Computed values

Formula & Symmetry & Case & Theory & Result & observed \\
\hline
Na₂O₆IBr & #4 & - & PBEsol & mean atomic volume 15 A^3/atom & - \\
(010) ScAlN₂ surface & #59 & 6.5 Å thin film & PBE & theoretical smallest direct gap 1.242 eV & - \\
(010) Sb₄SeTe₅ surface & #12 & 4.2 Å thin film & MS2 & ionization potential 5.0 eV & - \\
HfZrCl₈ & #3 & - & SevenNet-l3i5+D3(BJ) (machine-learned potential) & mean atomic volume 28 A^3/atom & - \\
Au₃Bi₃In₂Sn & #156 & - & PBE & mean atomic volume 27 A^3/atom & - \\
chalcopyrite CuInS₂ & - & - & PBEsol & mean atomic volume 21 A^3/atom & volume 21.22 Å³/atom (diffraction) \\
(001) PbI₂ surface & #136 & 4.7 Å thin film & HSE06@PBE & theoretical smallest direct gap 3.287 eV & bulk PbI2 (P-3m1): band gap 2.5 eV \\
NaLiBi₂O₆ & #155 & - & r2SCAN & density 7.164 g/cm3; average nearest-neighbour interatomic distance 2.077 Å; unit-cell parameter a 5.569 Å; unit-cell edge length c 14.08 Å; avg. distance from Li to its 3 NNs 2.039 Å; avg. distance from Na to its 3 NNs 2.182 Å & - \\